First-principles data

Pb2GeS3 (P-3m1), +2.4% biaxial strain in the (0001) plane
functional: DFT (PBE)
remark: doubtful: the gap is so narrow that the bands may be crossed or inverted
calculated minimum direct band gap: 0.357 eV

tetragonal ordered Mg₀.₅Cd₀.₅S (P4/mmm, #123)
functional: HSE06 hybrid DFT
calculated minimum direct band gap: 2.560 eV

4H-SiC (P63mc), at 5 GPa
functional: HSE06 hybrid DFT
calculated minimum direct band gap: 4.436 eV
observed: SiC (cubic, F-43m) at ambient pressure: smallest direct gap = 6.0 eV (300 K)

HfSn2O6 (I4/mmm)
functional: HSE06@PBE
calculated minimum direct band gap: 2.588 eV

tetragonal TaNbO₅ (I4mm, #107)
functional: DFT (PBE)
calculated minimum direct band gap: 1.321 eV

LaLuO3 (P-3m1)
functional: HSE06@PBE
remark: doubtful
calculated minimum direct band gap: 5.524 eV
observed: LaLuO3 (perovskite, Pnma): optical gap = 5.6 eV

tetragonal ordered AlAs₀.₈Sb₀.₂ (I4̄m2, #119)
functional: r²SCAN+rVV10
calculated minimum direct band gap: 1.482 eV

orthorhombic AgTlTe (Pnma, #62), -0.8% biaxial strain parallel to (001)
functional: HSE06@PBE
calculated minimum direct band gap: 1.190 eV

tetragonal magnesium tantalate (P4₂/mnm, #136), -0.8% strain applied along the [001] axis
functional: HSE06@PBE
calculated minimum direct band gap: 4.832 eV
observed: MgTa2O6 (P42/mnm): optical gap = 4.28 eV (at an unstated temperature, from the absorption edge in transmission, on a single crystal)

monoclinic ordered Ge₀.₂₅Si₀.₇₅O₂ (C2/m, #12)
functional: HSE06 hybrid DFT
calculated minimum direct band gap: 5.573 eV

trigonal ordered In₀.₂₅Ga₀.₇₅Te₀.₂₅Se₀.₇₅ (P3m1, #156), -0.75% biaxial strain parallel to (0001)
functional: PBE0
calculated minimum direct band gap: 1.957 eV

tetragonal water (P4₂nm, #102), +1.2% strain applied along the [001] axis
functional: GW (G0W0@PBE)
calculated minimum direct band gap: 9.045 eV
observed: unstrained H2O (ice, P63/mmc): optical gap = 7.4 eV (ultraviolet absorption edge)